Simulation summary

DFT-PBEsol run on CaC2-type lanthanum dicarbide finished: average DOS within approximately ±0.4 eV of the Fermi level = 0.325 states/eV per atom
OFR2 run on orthorhombic ordered MoAs₀.₅P₀.₅ [Pmm2], periodic 4/4 multilayer finished: calculated E_gap = 0.00 eV
SevenNet-0 (machine-learned potential) run on HfTiO [P2/c], 2 + 2 superlattice finished: isotropic shear modulus μ (Hill approximation) = 77.66 GPa, E_VRH = 209.5 GPa, Poisson's ratio ν_H in the Hill approximation = 0.349, v_L (polycrystal) = 5.814 km/s, polycrystalline transverse sound velocity = 2.803 km/s, Debye temperature derived from elastic moduli = 393.3 K
SevenNet-0 (machine-learned potential) run on orthorhombic Y₂Ir₂Zn [Immm] finished: bulk modulus K = 123 GPa
MACE-MPA-0 (machine-learned potential) run on orthorhombic Sn₂Sb₂O₄ICl [Amm2] finished: formation energy from the elements = -1.30 eV atom⁻¹
DFT-HSE06 run on 1T-CrTe2 [P-3m1] finished: total magnetic moment per atom = 0.89 μB per atom [measured: saturation moment per atom = 0.7 μB (magnetisation)]
DFT-PBEsol run on tetragonal CrFeSiGe [P4/mmm], periodic 2/2 multilayer finished: total magnetic moment per atom = 0.30 μB per atom
rVV10 run on PbAt2, sheet, two layers, parallel, At over Pb finished: calculated E_gap = 1.70 eV
r2SCAN-L run on trigonal Ti₄SnSb [P-3m1], periodic 2/2 multilayer finished: calculated E_gap = 0.00 eV
SCAN run on orthorhombic HgSnSe [Cmme] (remark: doubtful: it includes the strain energy of another functional's geometry) finished: formation energy from the elements = -0.24 eV atom⁻¹
rSCAN run on trigonal ordered Mo₀.₅W₀.₅Al₅ [P312], periodic 1/1 multilayer finished: formation energy from the elements = -0.23 eV atom⁻¹
DFT-PBEsol run on TiWMoCo [Imm2] finished: formation energy from the elements = 0.00 eV atom⁻¹
PET-OMat-S (machine-learned potential) run on orthorhombic La₂Co₂Si₃Ge₃ [Pmn2₁], periodic 2/2 multilayer finished: bulk modulus K = 101 GPa
DFT-r2SCAN run on BaSrCa2Ag2 [C2/m], 2 + 2 superlattice finished: theoretical density = 4.041 g cm⁻³, mean distance to the closest neighbouring atom = 3.213 Å, unit-cell edge length a = 18.25 Å, b = 3.950 Å, length of lattice vector c = 11.87 Å, conventional unit cell angle β = 90.02 deg
vdW-DF2 run on Ni4CuAgPb2 [P21/m], 2 + 2 superlattice (remark: doubtful: it includes the strain energy of another functional's geometry) finished: formation energy from the elements = 0.35 eV atom⁻¹
DFT-r2SCAN run on monoclinic K₄Sn₂Ge₂As₂SbP [Cm], periodic 1/1 multilayer finished: conduction-band effective mass = 0.19 m₀